First-principles data

r2SCAN meta-GGA run on BaZn₅ (space group No. 63), no spin finished: volume per atom = 19.6 Å³/atom
r2SCAN+U run on Ni₃AsO₆ (space group No. 10) finished: volume per atom = 10.6 Å³/atom
r2SCAN meta-GGA run on TlZrSe₂ (space group No. 194) finished: volume per atom = 25.6 Å³/atom
HSE06 hybrid DFT run on FeF₄ (space group No. 14) finished: volume per atom = 14.6 Å³/atom
r2SCAN meta-GGA run on half-Heusler ThRhSb finished: volume per atom = 25.1 Å³/atom
r2SCAN+rVV10 run on Na₃Ag₃W₂O₆F₆ (space group No. 148) finished: volume per atom = 13.2 Å³/atom; vs expt.: volume 13.63 Å³/atom (diffraction)
HSE06 hybrid DFT run on Cs₂TeO₃ (space group No. 150) finished: volume per atom = 27.3 Å³/atom
r2SCAN+U run on Li₂AlMoO₄ (space group No. 2), no spin finished: volume per atom = 8.6 Å³/atom
r2SCAN meta-GGA run on Ge₂SeS₃ (space group No. 7) finished: volume per atom = 25.0 Å³/atom
r2SCAN meta-GGA run on Ba₃ScSe₄F (space group No. 140) finished: volume per atom = 30.0 Å³/atom
r2SCAN meta-GGA run on RhH₂ (space group No. 225) finished: volume per atom = 6.8 Å³/atom
r2SCAN+U run on SrCaVO₄ (space group No. 129) finished: volume per atom = 12.7 Å³/atom
r2SCAN meta-GGA run on LuMgRh4Bi2 (space group R-3m) finished: volume per atom = 17.8 Å³/atom
r2SCAN meta-GGA run on MnFe₄Se₄ (space group No. 215) finished: volume per atom = 20.6 Å³/atom
r2SCAN+rVV10 run on Sr₂OTe (space group No. 129) finished: volume per atom = 26.8 Å³/atom
HSE06 hybrid DFT run on CaHgO₂ (space group No. 166) finished: volume per atom = 17.5 Å³/atom